First-principles data

ordered Cd0.25Hg0.75S0.25Se0.5Te0.25 [No. 8] by r2SCAN -> average nearest-neighbor distance around Cd (CN = 4) 2.676 Å, average nearest-neighbor distance around Hg (CN = 4) 2.694 Å
TaMo8 [No. 139] by MACE-MPA-0 (machine-learned potential) (remark: without LO-TO splitting) -> highest phonon wavenumber at q = 0 (without LO–TO splitting) 258 cm-1
CsLuO2 [P63/mmc], on the lattice of RbLuO2 by HSE06 -> computed band-gap energy 4.06 eV
W3Ta [No. 25] by PBEsol -> G_VRH 108.2 GPa, E_VRH 288.3 GPa, Poisson's ratio (Hill) 0.332, longitudinal wave speed cL in a polycrystal 4.816 km/s, polycrystalline shear wave velocity 2.416 km/s, Debye temperature derived from elastic moduli 317.5 K
Ga3B2P5 [Imm2] by PET-MAD-S 1.6+D3(BJ) (machine-learned potential) -> enthalpy of formation -0.36 eV atom⁻¹
Cs4H3F [No. 139] by r2SCAN+SOC -> enthalpy of formation -0.91 eV atom⁻¹
BaMgO2 [No. 152] by BEEF-vdW -> mean atomic volume 17.6 Å³/atom
Cs2AuBr [No. 225] by r2SCAN -> effective mass of electrons 0.41 m0
rhombohedral bismuth selenide [No. 166], ε_[11-20] = -1.2%, uniaxial by GFN1-xTB (tight binding) (remark: without LO-TO splitting) -> highest phonon wavenumber at q = 0 (without LO–TO splitting) 209 cm-1; vs measured: unstrained Bi2Se3 (R-3m): highest zone-centre phonon = 172.5 cm⁻¹ (Raman)
ZrSSe [No. 186] by r2SCAN+D3(BJ) -> relative total energy (P3m1 phase taken as zero) 4.81 meV atom⁻¹
ordered In0.8Ga0.2As0.8Sb0.2 [No. 119], -0.75% (001) biaxial strain by r2SCAN -> lowest zone-center optical phonon frequency (negative if imaginary) 36.27 cm-1
V4GeSiN2 [P-6m2] by HSE06 (remark: doubtful: it includes the strain energy of another functional's geometry) -> enthalpy of formation -0.78 eV atom⁻¹